DFT results

Task: estimate the r²SCAN result for Ir<sub>7</sub>FeLa<sub>16</sub>O<sub>48</sub> (P-1, no. 2).
Answer: atomic volume 15 Å3/atom

Task: estimate the r2SCAN+rVV10 result for V<sub>6</sub>CsSb<sub>6</sub> (C2/m, no. 12).
Answer: atomic volume 24 Å3/atom

Task: estimate the vdW-DF-cx result for yttrium tritelluride (Cmcm, no. 63).
Answer: atomic volume 29 Å3/atom

Task: estimate the PBEsol result for TaLiO<sub>2</sub> (R3m, no. 160).
Answer: atomic volume 10 Å3/atom

Q: What does r2SCAN+rVV10 give for TaCuRb<sub>2</sub>Se<sub>4</sub> (Fddd, no. 70)?
A: The atomic volume is 30 Å3/atom.
When it is measured, the volume is 31.01 Å³/atom (diffraction).

Task: estimate the r2SCAN+rVV10 result for Hf<sub>4</sub>Lu<sub>2</sub>BaS<sub>12</sub> (P1, no. 1) (NM calculation).
Answer: atomic volume 25 Å3/atom

Q: What does r2SCAN+rVV10 give for MgLaSiO<sub>4</sub>F (C2/c, no. 15)?
A: The atomic volume is 12 Å3/atom.

Task: estimate the r2SCANh result for AgBa<sub>18</sub>N<sub>6</sub>F<sub>17</sub> (P1, no. 1).
Answer: atomic volume 23 Å3/atom

Task: estimate the r2SCAN+rVV10 result for ullmannite-type IrBiS.
Answer: atomic volume 19 Å3/atom

Task: estimate the r²SCAN result for V4CoNi3Cu4 (P2/m).
Answer: atomic volume 12 Å3/atom

Q: What does r²SCAN give for B19 IrW?
A: The atomic volume is 15 Å3/atom.
In the lab, it shows a volume of 14.78 Å³/atom (diffraction).

Q: What does rev-vdW-DF2 give for PtKAsS<sub>2</sub> (P2<sub>1</sub>, no. 4)?
A: The atomic volume is 24 Å3/atom.

Task: estimate the r²SCAN result for Au<sub>10</sub>Ag<sub>2</sub>Cu<sub>21</sub>Pd<sub>3</sub> (Pmmm, no. 47).
Answer: atomic volume 14 Å3/atom

Task: estimate the r2SCAN+rVV10 result for OsMg<sub>17</sub>S<sub>18</sub> (Pmmm, no. 47).
Answer: atomic volume 17 Å3/atom

Q: What does r2SCAN+rVV10 give for WInBiO<sub>6</sub> (Pca2<sub>1</sub>, no. 29)?
A: The atomic volume is 13 Å3/atom.

Q: What does r²SCAN give for Sr3CaCu9Zn12N3 (P4mm)?
A: The atomic volume is 15 Å3/atom.

Q: What does HSE06 give for Ga<sub>3</sub>BN<sub>4</sub> (Cc, no. 9)?
A: The atomic volume is 10 Å3/atom.

Q: What does r2SCAN+rVV10 give for NaHf8Cu4Si8P4Te2Se2Cl (I4/mmm)?
A: The atomic volume is 17 Å3/atom.

Q: What does PBEsol give for Ta<sub>2</sub>Th<sub>2</sub>C<sub>3</sub> (C2/m, no. 12)?
A: The atomic volume is 15 Å3/atom.

Q: What does r²SCAN give for Al<sub>2</sub>Ge<sub>2</sub>O<sub>7</sub> (P2<sub>1</sub>/c, no. 14)?
A: The atomic volume is 11 Å3/atom.
Experiment gives Al2Ge2O7 (C2/c) a volume of 11.39 Å³/atom (diffraction).

Q: What does r2SCAN+U give for BeCoRhO4 (Pnma)?
A: The atomic volume is 10 Å3/atom.

Task: estimate the r²SCAN result for V<sub>4</sub>Sc<sub>2</sub>KSi<sub>8</sub>O<sub>24</sub> (C2/m, no. 12).
Answer: atomic volume 12 Å3/atom

Q: What does r2SCAN+D4 give for TiSeS (P-3m1, no. 164)?
A: The atomic volume is 21 Å3/atom.

Task: estimate the HSE06 result for β-copper(I) gallium oxide.
Answer: atomic volume 12 Å3/atom
In experiments on it, the volume is 11.90 Å³/atom (293 K, diffraction).

Task: estimate the r2SCAN+U result for Mo<sub>5</sub>WY<sub>6</sub>O<sub>18</sub> (P2<sub>1</sub>, no. 4).
Answer: atomic volume 12 Å3/atom

Task: estimate the r²SCAN result for Ag<sub>24</sub>Pd<sub>11</sub>Te (Cm, no. 8).
Answer: atomic volume 17 Å3/atom

Task: estimate the r2SCAN+U result for Cs16Li16Co7O28(BO3)F (P1).
Answer: atomic volume 17 Å3/atom

Task: estimate the r²SCAN result for GeTa<sub>2</sub>O<sub>6</sub> (C2/c, no. 15).
Answer: atomic volume 13 Å3/atom

Q: What does r2SCAN+U give for pyrochlore-type tungstia?
A: The atomic volume is 17 Å3/atom.
Experimentally, WO3 (P21/c) has a volume of 13.22 Å³/atom (diffraction).

Q: What does r²SCAN give for Ta<sub>2</sub>Se (C2/m, no. 12)?
A: The atomic volume is 21 Å3/atom.
Experimentally, Ta2Se (P4/nmm) has a volume of 18.67 Å³/atom (diffraction).

Task: estimate the r²SCAN result for InScI<sub>6</sub> (P-31m, no. 162).
Answer: atomic volume 43 Å3/atom

Q: What does r2SCAN+rVV10 give for GaMgOSCl (P-3m1, no. 164)?
A: The atomic volume is 18 Å3/atom.